Simulation summary

GGA-PBE run on 3R-copper aluminum dioxide finished: bulk elastic modulus = 168 GPa; vs experiment: bulk modulus = 200 GPa (high-pressure X-ray diffraction)
r2SCAN+rVV10 run on Eu2 N3 Si1 in Cmce finished: atomic volume = 13.8 Å3/atom; vs experiment: volume = 13.94 Å³/atom (200 K, diffraction)
r2SCAN+rVV10 with independent particles and HSE06's gap run on lutetium actinium sulfide LuAcS3 in Cmcm, gap: HSE06, wavelength: 589, thickness: 500 finished: ε_∞ (IPA) = 6.10
HSE run on CsMgScF6 in Imma finished: calculated band gap = 8.57 eV
HSEsol run on sodium copper sulfide NaCuS in P6_3/mmc finished: E_form = -0.81 eV per atom
r²SCAN run on lithium ruthenium oxide Li2RuO4 in Pc finished: atomic volume = 13.2 Å3/atom
HSE run on Ba1 O6 Sr1 Ti1 Zr1 in F-43m finished: net magnetic moment μ = 0.00 μB/atom
r²SCAN run on B2 O7 Si2 in P-31m finished: bulk elastic modulus = 244 GPa